Within DFT (PBEsol), a Zn-for-B substitution (site 1 of 2) in InAl$_{3}$B$_{2}$As$_{6}$ (space group P1, triclinic) (1/8 substitution) is found to have a calculated width of the largest electronic gap close to EF of 0.207 eV and a calculated E_gap (HOMO-LUMO) of 0.000 eV.

Within HSE06 hybrid DFT, the point defect Na_Ag in silver tetracyanoborate (space group P-43m, #215) (1 of 4 replaced) is found to have a calculated width of the largest electronic gap close to EF of 6.119 eV and a calculated E_gap (HOMO-LUMO) of 6.119 eV.

Within TM, the point defect Mo_Ca in calcium orthostannate (space group Pbam, #55) (1 of 8 replaced) (remark: doubtful: the moment doesn't fit the electron count, so bands are partly filled on this k-mesh) is found to have a calculated width of the largest electronic gap close to EF of 2.109 eV and a calculated E_gap (HOMO-LUMO) of 0.000 eV. Experiment gives undoped Ca2SnO4 (Pbam) a band gap of 5.05 eV.

Within HSE06 hybrid DFT, the point defect Ge_P in LaCrP2O8 (space group P-3, #147) (1 of 6 replaced) (remark: doubtful) is found to have a calculated width of the largest electronic gap close to EF of 2.056 eV.

The point defect Mn_Zn in LN-type zinc metatitanate (Mn doping level: 25%) was studied in r2SCAN meta-GGA, where its calculated width of the largest electronic gap close to EF equals 1.521 eV and its calculated E_gap (HOMO-LUMO) equals 1.521 eV. Measurements on undoped ZnTiO3 (R-3) find a band gap of 3.1 eV.

InAl2P2Sb (space group Cm) was studied in r²SCAN0+SOC, where its calculated width of the largest electronic gap close to EF equals 2.430 eV and its calculated E_gap (HOMO-LUMO) equals 2.430 eV.

Within HSE06 hybrid DFT, a neutral Zn vacancy (next to 2 S and 2 Te) in Zn3S2Te (space group Imm2) (30-atom cell) is found to have a calculated width of the largest electronic gap close to EF of 1.670 eV and a calculated E_gap (HOMO-LUMO) of 1.670 eV.

double perovskite barium zinc tungstate was studied in DFT-LDA, where its calculated width of the largest electronic gap close to EF equals 2.959 eV and its calculated E_gap (HOMO-LUMO) equals 2.959 eV.

The point defect W_Te (q = 0) in a sheet of WSTe (48-atom supercell) was studied in HSE06 hybrid DFT, where its calculated width of the largest electronic gap close to EF equals 0.777 eV, its calculated E_gap (HOMO-LUMO) equals 0.777 eV, its total spin magnetic moment of the cell equals 2 Bohr magnetons and its highest spin moment of any atom equals 1.346 Bohr magnetons.

The point defect P_B (site 1 of 5) in magnesium heptaboride (space group C2/m, #12) (1 of 56 replaced) was studied in HSE06 hybrid DFT, where its calculated width of the largest electronic gap close to EF equals 0.990 eV and its calculated E_gap (HOMO-LUMO) equals 0.526 eV. In experiments on undoped MgB7 (Imma), the band gap is 1.9 eV (single crystal, UV-vis spectroscopy).

The point defect In_Sn (site 2 of 3) in HfSn3S8 (space group Pm, #6) (1 of 6 replaced) was studied in HSE06+D3(BJ), where its calculated width of the largest electronic gap close to EF equals 1.286 eV and its calculated E_gap (HOMO-LUMO) equals 0.000 eV.

The point defect Si_Al (site 1 of 2) in montebrasite (LiHAlPO5) (1 of 4 replaced) was studied in DD-RSH-CAM, where its calculated width of the largest electronic gap close to EF equals 6.170 eV, its calculated E_gap (HOMO-LUMO) equals 3.120 eV, its total spin magnetic moment of the cell equals 1 Bohr magnetons and its highest spin moment of any atom equals 0.343 Bohr magnetons.

Within HSE06 hybrid DFT, ordered W0.75Mo0.25SeTe (space group P-6m2, #187) is found to have a calculated width of the largest electronic gap close to EF of 0.849 eV and a calculated E_gap (HOMO-LUMO) of 0.849 eV.

Within HSE06 hybrid DFT, CsNiC2N2Cl (space group I4/mmm, #139) is found to have a calculated width of the largest electronic gap close to EF of 3.320 eV, a calculated E_gap (HOMO-LUMO) of 3.320 eV and a highest spin moment of any atom of 1.575 Bohr magnetons.

Cs3Y3Zn3BiSe8 (space group P1, #1) (dopants close together) was studied in HSE06 hybrid DFT, where its calculated width of the largest electronic gap close to EF equals 1.360 eV and its calculated E_gap (HOMO-LUMO) equals 1.360 eV.

SrBi2O6 (space group P-31m, #162) was studied in r²SCANh (remark: doubtful), where its calculated width of the largest electronic gap close to EF equals 2.508 eV. When it is measured, the optical gap is 2.0 eV (diffuse reflectance).